Calculated properties

Experiment gives TlLi (Pm-3m) a volume of 20.27 Å³/atom (diffraction).
Task: estimate the PET-OMAD-S (machine-learned potential) result for B2 TlLi.
Answer: volume 19.9 Å^3/atom

Q: What does PET-OMat-S (machine-learned potential) give for CoNi5 (Cmmm)?
A: The heat of formation is 0.00 eV/atom.

Q: What does WC give for orthorhombic Zn₂Cd₂S₃Se (Cmm2) (+2.4% uniaxial strain parallel to [010])?
A: The volume is 22.7 Å^3/atom.

Task: estimate the PBEsol result for orthorhombic Ag₃LiPd₄Zr₄ (Imm2).
Answer: heat of formation -0.45 eV/atom